Computed values

With PBEsol, we obtain for v(Al)^{0} (site 1 of 6) in Al2PAs (space group Cm) (48-atom cell, from the pure elements) a formation energy of 4.78 eV.
With PBE, we obtain for the (11-20) surface of SrCa3O4 (space group R-3m) (3.4 Å film) a valence band maximum below the vacuum level of 3.57 eV.
Calculations on a free-standing 2D crystal of AlGa3TeSeS2 with r2SCAN yield a mean 2D Young's modulus of 76.98 N/m and a mixing enthalpy ΔH_mix with respect to Ga4TeSeS2 and Al4TeSeS2 in the same 2D structure of -30.39 meV/atom.
As measured, Fe2O3 (R-3c) has a mean surface energy of 1.35 J/m² (300 K). With PBE, we obtain for a (0001)-oriented Fe2O3 surface (space group R-3c) (4.4 Å film) (remark: doubtful) a surface energy γ of 0.77 J m⁻².
Calculations on a neutral Mg vacancy in MgGa3 (space group P63/mmc) (24-atom cell, Mg-rich) with PBEsol (remark: doubtful) yield a formation energy of 0.50 eV.
Calculations on WMoSi4 (space group P2_1/m) with r2SCAN yield a ΔH_f of -0.38 eV per atom.
Calculations on Ge(Ga) (site 1 of 4) in Ga4Se3S (space group P3m1) (1 in 16) with PBE+D3(BJ) (remark: doubtful: the moment doesn't fit the electron count, so bands are partly filled on this k-mesh) yield a theoretical energy separation between the highest filled and lowest empty states of 0.000 eV.
With PBE, we obtain for a (0 1 0)-oriented Fe2CoNi surface (space group Cm) (7.5 Å film) a total magnetic moment per atom of 1.96 μB/atom.
In experiments on PbGa2O4 (Ama2), the volume is 15.07 Å³/atom (diffraction). Calculations on PbGa2O4 (space group Ama2) with PBEsol yield a mean atomic volume of 15.1 A^3/atom.
Calculations on a slab cut parallel to the (0001) plane of Si3N4 (about 7 Å thick, with Sb for the outermost N) with r2SCAN yield a valence band maximum below the vacuum level of 5.43 eV.
Calculations on v(S)^{0} (site 4 of 6) in Cd5ZnS6 (space group P3m1) (48-atom cell) with r2SCAN yield a mean outward NN displacement Δr around the defect of -0.032 Å and a largest displacement magnitude among host-lattice atoms of 0.814 Å.
With SCAN, we obtain for CdAl5 (space group P2/m) a mean density of states in a window of roughly ±0.2 eV centred on E_F of 0.378 states/eV per atom.
With SevenNet-l3i5 (machine-learned potential), we obtain for Cu4OSe (space group P-43m) a mean atomic volume of 17.5 A^3/atom.
With PBEsol, we obtain for Sb(S) (site 2 of 3) in Mg2Zn4S3Te3 (space group P3m1) (1 in 9) a cell parameter a of 4.137 Å, a unit cell dimension c of 20.43 Å, a ⟨d_NN⟩ (dopant site, 4-fold coordination) of 2.664 Å and a relative variation of the volume per atom of 1.984 %.
Calculations on a free-standing 2D crystal of Cd2SbPS6 (space group Cm) (1 layer) with PBE+D3(BJ) yield an electron effective mass m* of 0.22 mₑ.
Experiment gives TiO2 (rutile, P42/mnm) a mean surface energy of 2.2 J/m² (anhydrous surface). With PBEsol, we obtain for a (1 1 0)-oriented surface of TiO2(B) (space group C2/m) (10.7 Å film) a surface energy γ of 0.70 J m⁻².
With r2SCAN, we obtain for the (11-20) surface of NiPt (space group P-6m2) (9.4 Å film) (remark: doubtful: it includes the strain energy of another functional's geometry) a surface energy γ of 1.96 J m⁻².
With PBEsol, we obtain for the (10-10) surface of CoNi2Al3 (space group P-3m1) (17.5 Å film) an average nearest-neighbor distance of 2.420 Å, a separation of the film's two opposite outermost atomic planes of 16.22 Å and a shortest interatomic distance of 2.305 Å.
Calculations on Pb substituting for Al in KAlSeTe (space group Fmmm) (1 in 8) with PBE yield a cell parameter a of 6.929 Å, a length of lattice vector b of 11.98 Å, a unit cell dimension c of 12.14 Å, a ⟨d_NN⟩ (dopant site, 4-fold coordination) of 2.931 Å and a relative variation of the volume per atom of 2.629 %.
Calculations on a (0 0 1)-oriented B20 RuGe surface (12.2 Å film) with PBE yield an average nearest-neighbor distance of 2.474 Å, a separation of the film's two opposite outermost atomic planes of 10.62 Å and a shortest interatomic distance of 2.458 Å.
Calculations on a neutral Pa-on-Ir antisite (site 2 of 2) in PaIr3 (space group P4/mmm) (under +2.4% of biaxial strain in the (001) plane, 32-atom cell, Ir-rich) with MACE-MPA-0 (machine-learned potential) yield a formation energy of 5.16 eV.
With PET-OMAD-S+D3(BJ) (machine-learned potential), we obtain for Sb4Se3Te3 (space group C2/m) a shear modulus (VRH average) of 21.57 GPa, an aggregate Young's modulus Y (VRH) of 56.32 GPa, a Poisson's ratio ν_H in the Hill approximation of 0.305, a longitudinal sound velocity v_l (polycrystalline) of 3.377 km s⁻¹, a transverse elastic wave velocity in the polycrystal of 1.788 km s⁻¹ and a Debye temperature Θ_D from the average sound velocity of 197.8 K.
Calculations on Nb(Mo) in TaMo (space group Cmmm) (6.25% Nb) with PBEsol yield a mean density of states in a window of roughly ±0.4 eV centred on E_F of 0.735 states/eV per atom.
With AM05, we obtain for Ga(In)^{0} in In2GaAlO6 (space group P-6m2) (30-atom cell) a theoretical largest gap near E_F of 1.669 eV and a theoretical energy separation between the highest filled and lowest empty states of 1.669 eV.
With r²SCAN+rVV10, we obtain for Se5S4 (space group P1) (remark: doubtful: it includes the strain energy of another functional's geometry) a ΔH_mix from the P3221 end members Se and S of 35.97 meV/atom.
Experimentally, PtO2 (P-3m1) has a band gap of 1.8 eV (nanostructure, quoted from Jin et al.). With PBE+D3(BJ), we obtain for a free-standing 2D crystal of CdI2-type PtO2 (4 layers) a theoretical electronic band gap of 1.40 eV.
Calculations on a neutral Si-on-Ni antisite in PtNiSi2 (space group Pmc21) (32-atom cell) with r2SCAN yield a mean density of states in a window of roughly ±0.4 eV centred on E_F of 0.283 states/eV per atom.
As measured, bulk Ta (Im-3m) has a band gap of 0 eV (a metal, no gap). With r2SCAN, we obtain for a (1 1 1)-oriented body-centered cubic Ta surface (7.6 Å film) a theoretical electronic band gap of 0.00 eV.
Calculations on BiSbSeSTe (space group P2/m) with PET-MAD-S 1.6+D3(BJ) (machine-learned potential) yield a ΔH_f of -0.29 eV per atom.
Calculations on a free-standing 2D crystal of Ga2TeSe (space group P-3m1) (3 layers) with r²SCAN+D3(BJ) (remark: doubtful) yield an electron affinity of 3.76 eV.
Calculations on O(N) (next to 6 Zr) in HfZr3N4 (space group Pm-3m) (1 in 16) with PBEsol yield a mean density of states in a window of roughly ±0.4 eV centred on E_F of 0.307 states/eV per atom.
Calculations on Sb(Te) (next to 3 Cd and 1 Mn) in Cd3MnTe4 (space group Pmm2) (1 in 16) with LDA (remark: doubtful: it includes the strain energy of another functional's geometry) yield a substitution energy of 1.39 eV.